First-principles data

[PBE+D3(BJ)] NbMoW2S3Se5 (Pm): density = 7.550 g/cm³, mean distance to the nearest neighbour = 2.463 Å, lattice constant a = 5.662 Å, lattice constant b = 3.269 Å, lattice constant c = 12.45 Å, β of the conventional cell = 90.53 °
[EAM (force field)] Al (311) (Fm-3m), film thickness 3.6 Å: surface energy = 1.10 J/m² [experimental value: Al (Fm-3m): mean surface energy 0.98 J/m² (crystal-vapor)]
[PBE0] BaSr2Ti3O9 (P-3m1): theoretical widest gap near the Fermi level = 4.071 eV, theoretical gap between filled and empty levels = 4.071 eV
[PET-OMat-S (machine-learned potential)] ordered K0.5Na0.5I (11-20) (R-3m), film thickness 9.4 Å: surface energy = 0.15 J/m²
[revPBE] ordered PbS0.5Se0.5 (P4/mmm): volume = 29.2 Å³ per atom
[HSE06@PBE] Sn3S4Se2, neutral Se-on-S antisite (site 3 of 4) in a sheet, 27-atom cell (remark: doubtful): ionization potential = 6.52 eV
[GGA-PBEsol] baddeleyite-type TiO2 (100), film thickness 14.1 Å: ionization potential = 7.60 eV [experimental value: TiO2 (anatase, I41/amd): ionisation energy 7.3 eV (valence band maximum relative to vacuum)]
[DFT-LDA] Ir1 Sb1 Te1 (010) (Pca2_1), film thickness 12.8 Å: theoretical band gap = 0.35 eV
[GGA-PBEsol] stannite-type Cu2CdSnSe4, Sb atom occupying a Sn lattice site (Sb_Sn), sublattice concentration 1/4: substitution energy = 1.09 eV
[GGA-PBE] In1 N6 Sc5 (Cmmm), Ge atom occupying a N lattice site (Ge_N) (site 3 of 4), sublattice concentration 1/12: lattice constant a = 4.668 Å, lattice constant b = 14.03 Å, lattice constant c = 4.616 Å, mean distance from the doped site to its 6 nearest neighbours = 2.503 Å, change in volume per atom = 6.777 %
[LAK] Ca1 F6 Mg1 Rb2 (Fm-3m): mean electron mass = 0.48 electron masses
[Stillinger-Weber (force field)] Cd4 S4 Se3 Te1 Zn4 (Pm): volume = 24.4 Å³ per atom
[HSE06@PBE] As2 O3 (P2_1/c), 2D sheet, 1-layer: theoretical band gap = 5.19 eV [experimental value: bulk As2 O3 (monoclinic, P21/c): band gap 4.0 eV]
[r²SCAN] Co1 Fe4 (100) (C2/m), film thickness 6.9 Å (remark: doubtful): density of states within about 0.2 eV of the Fermi level = 1.868 states/eV per atom
[r²SCAN] ordered Cs0.5Li0.5Cl (P4/nmm): elastic constant C44 = 3.75 GPa, Poisson's ratio (Hill average) = 0.323
[r²SCAN] ordered Mg0.75Cd0.25 (111) (Pm-3m), film thickness 5.0 Å: work function = 3.88 eV
[GGA-PBEsol] O4 Ta1 V1 (100) (Cmmm), film thickness 9.8 Å: density of states within about 0.2 eV of the Fermi level = 0.409 states/eV per atom, spin polarisation near the Fermi level = 54.51 %
[GGA-PBEsol] alpha-Ge3N4: lattice constant a = 8.230 Å, lattice constant c = 5.952 Å [experimental value: a = 8.202, c = 5.941 Å (α)]
[GGA-PBEsol] AlCu, (11-20) film, about 8 Å thick, with In for the outermost Al: mean distance to the nearest neighbour = 2.506 Å, height between the outermost atoms = 7.812 Å, distance from a replaced site to the nearest atom of the rest of the film = 2.646 Å
[GGA-PBE] vacancy-ordered double perovskite Rb2SnBr6, neutral Br self-interstitial (Br_i), simulation box of 36 atoms (remark: doubtful: the cell's symmetry or starting geometry may have kept it from a lower structure): net spin moment of the cell = 1 μB, largest spin moment on one atom = 0.293 μB
[PBE+D3(BJ)] Mo1 S1 Se1 (Pm), 2D sheet, 2-layer: hole mass (harmonic mean over directions) = 0.991 m_e
[GGA-PBEsol] Cd1 S6 Zn5 (P3m1): lattice constant a = 3.830 Å, lattice constant c = 18.94 Å
[DFT-LDA] Co1 Hf1 Ni1 Si2 (I-4m2): density of states within about 0.2 eV of the Fermi level = 0.749 states/eV per atom, largest spin moment on one atom = 0.000 μB
[MACE-MPA-0+D3(BJ) (machine-learned potential)] Ge1 Hf4 O16 Si3 (P-43m): volume = 23.8 Å³ per atom
[GGA-PBE] Hf5 N6 Zr1 (10-10) (P-62m), film thickness 14.2 Å: work function = 3.98 eV
[GGA-PBE] Ge6 Si5 Sn1 (Pm), B atom occupying a Si lattice site (B_Si) (site 4 of 5), sublattice concentration 1/10: substitution energy = 0.95 eV
[GGA-PBE] hexagonal GaP (10-10), film thickness 10.0 Å: theoretical smallest direct gap = 1.531 eV [experimental value: GaP (wurtzite, P63mc): band gap 2.13 eV (nanostructure, 4 K)]
[GGA-PBEsol] Ge3 Si2 Sn1 (010) (Imm2), 6.1 Å slab, dangling bonds saturated with H: distance between the film's outermost nuclei other than H = 4.216 Å, shortest distance between two atoms other than H = 2.384 Å
[vdW-DF-C09] ordered Ge0.5Si0.5O2 (001) (P2_1), film thickness 21.1 Å (remark: doubtful: it includes the strain energy of another functional's geometry): surface energy = 1.65 J/m²
[PET-OMat-S (machine-learned potential)] Cl6 K2 W1 (111) (Fm-3m), film thickness 5.8 Å: surface energy = 0.04 J/m²
[DFT-LDA] ordered In0.5Ga0.5N (Cm), neutral Ga self-interstitial (Ga_i), simulation box of 36 atoms: theoretical gap between filled and empty levels = 0.000 eV
[GGA-PBEsol] F6 K2 Ti1 (P-3), neutral Ti self-interstitial (Ti_i), simulation box of 27 atoms (remark: doubtful: the moment doesn't fit the electron count, so bands are partly filled on this k-mesh): theoretical widest gap near the Fermi level = 3.960 eV, theoretical gap between filled and empty levels = 0.061 eV